{"formula": "LuBiAl2O6", "sg": "R3", "case": "+2.4% biaxial strain in the (0001) plane", "xc": "HSE06@PBE", "computed band gap [eV]": 4.02}
{"formula": "rhombohedral ordered Cd0.2Mg0.8S", "sg": "R3m, No. 160", "xc": "PET-OMAD-S (machine-learned potential)", "shear modulus (Hill average) [GPa]": 16.82, "Young's modulus (Hill average) [GPa]": 45.90, "elastic constant C11 [GPa]": 80.41, "elastic constant C12 [GPa]": 48.69, "elastic constant C13 [GPa]": 41.18, "elastic constant C33 [GPa]": 86.09}
{"formula": "tetragonal CuMgO2", "sg": "I41/amd, No. 141", "xc": "SCAN", "remark": "doubtful: it includes the strain energy of another functional's geometry", "energy relative to the P21/m structure [meV/atom]": -26.18}
{"formula": "hexagonal aluminum nitride", "sg": "P63/mmc, No. 194", "xc": "DFT-PBE", "remark": "doubtful: it includes the strain energy of another functional's geometry", "formation energy [eV/atom]": -0.82, "measured": "AlN (P63mc): formation enthalpy -318 kJ/mol, or -1.65 eV/atom (298 K, Kubaschewski thermochemical tables)"}
{"formula": "hexagonal N6Nb5Ta", "sg": "P-6, No. 174", "xc": "MACE-MPA-0 (machine-learned potential)", "formation energy [eV/atom]": -0.98}
{"formula": "Cu2SnS3", "sg": "Cc", "xc": "AM05", "computed band gap [eV]": 0.00}
{"formula": "colquiriite-type CaF6LiV", "xc": "PBE+U", "lattice constant a [Å]": 5.223, "lattice constant c [Å]": 9.906, "measured": "a = 5.131, c = 9.78 Å (LiCaAlF6 type)"}
{"formula": "cubic perovskite NbO3Sr", "sg": "Pm-3m, No. 221", "xc": "DFT-PBE", "density of states within about 0.2 eV of the Fermi level [states/eV per atom]": 0.250, "shear modulus (Hill average) [GPa]": 84.87, "Young's modulus (Hill average) [GPa]": 219.0, "elastic constant C11 [GPa]": 345.4, "elastic constant C12 [GPa]": 88.32, "elastic constant C44 [GPa]": 63.90}
{"formula": "TiAu2", "sg": "I4/mmm", "xc": "DFT (r2SCAN)", "density of states within about 0.2 eV of the Fermi level [states/eV per atom]": 0.458, "mean Fermi velocity [10⁵ m/s]": 3.274, "spin polarisation near the Fermi level [%]": 44.26, "largest spin moment on one atom [μB]": 0.438}
{"formula": "rhombohedral CoNiO2", "sg": "R-3m, No. 166", "case": "keeping the PtCoO2 lattice", "xc": "revPBE", "remark": "doubtful", "density of states within about 0.2 eV of the Fermi level [states/eV per atom]": 0.790, "spin polarisation near the Fermi level [%]": -35.33}
{"formula": "orthorhombic Al2NiRu", "sg": "Pmmm, No. 47", "case": "ordering with P4/mmm symmetry, 33% of pairs unlike", "xc": "DFT-PBEsol", "volume [Å³/atom]": 12.6}
{"formula": "orthorhombic Be2F6Zn", "sg": "C222, No. 21", "case": "+2.4% (001) biaxial strain, out-of-plane dimension fixed", "xc": "DFT (r2SCAN)", "remark": "doubtful", "hole mass (harmonic mean over directions) [m_e]": 4.271}
{"formula": "ideal beta-cristobalite germanium dioxide", "case": "(110) biaxial strain, ε = +1%", "xc": "PET-OMat-S (machine-learned potential)", "volume [Å³/atom]": 21.4, "measured": "unstrained GeO2 (P42/mnm): volume 9.23 Å³/atom (diffraction)"}
{"formula": "ruthenium", "case": "(10-10) biaxial strain, ε = +2.25%", "xc": "DFT-PBE", "density of states within about 0.2 eV of the Fermi level [states/eV per atom]": 0.893, "mean Fermi velocity [10⁵ m/s]": 6.010, "energy relative to the unstrained cell [meV/atom]": 27.02, "mean in-plane stress, positive in tension [GPa]": 13.48}
{"formula": "monoclinic AlGa5P6", "sg": "Cm, No. 8", "case": "(001) biaxial strain, ε = -1%", "xc": "GFN1-xTB (tight binding)", "energy relative to the unstrained cell [meV/atom]": 2.140, "mean in-plane stress, positive in tension [GPa]": -1.578}
{"formula": "ordered YCI0.5Br0.5", "case": "atomically thin sheet, uniaxial ε = +2% along the shortest lattice translation", "xc": "DFT-PBE", "transverse strain in the plane [%]": -0.221}
{"formula": "2H-SnS2", "sg": "P-3m1", "xc": "GW (G₀W₀@PBE)", "computed smallest direct gap [eV]": 2.499, "measured": "smallest direct gap 2.88 eV (optical measurement)"}
{"formula": "orthorhombic ordered Hf0.25Zr0.25Ti0.5O2", "sg": "C222, No. 21", "case": "(001) biaxial strain, ε = +0.75%", "xc": "PBEsol+U", "volume [Å³/atom]": 12.9}
{"formula": "rock-salt HfB", "sg": "Fm-3m", "xc": "DFT (r2SCAN)", "density of states within about 0.2 eV of the Fermi level [states/eV per atom]": 0.518, "mean Fermi velocity [10⁵ m/s]": 7.271}
{"formula": "tetragonal BaBiHfNaO6", "sg": "I-4m2, No. 119", "xc": "DFT (r2SCAN)", "volume [Å³/atom]": 14.2}
{"formula": "orthorhombic ordered W0.25Mo0.75Te2", "sg": "Pmm2, No. 25", "case": "(010) biaxial strain, ε = +1%", "xc": "rev-vdW-DF2", "longest distance from Te to its first shell of neighbours [Å]": 2.744, "strain normal to the (010) plane [%]": -0.542}
{"formula": "GeC5", "sg": "P3m1", "case": "+1.2% biaxial strain in the (0001) plane", "xc": "GFN1-xTB (tight binding)", "electron effective mass [m_e]": 0.91}
{"formula": "ilmenite potassium metaantimonate", "xc": "DFT-PBEsol", "lowest optical phonon at the zone centre (negative if imaginary) [cm⁻¹]": 130.5, "mean electronic relative permittivity": 3.232, "long-wavelength refractive index (mean over directions)": 1.798, "birefringence (extraordinary less ordinary index)": -0.189}
{"formula": "monoclinic CuGaO8W2", "sg": "P2, No. 3", "case": "(010) biaxial strain, ε = +1.5%", "xc": "PET-OMat-S+D3(BJ) (machine-learned potential)", "volume [Å³/atom]": 11.2}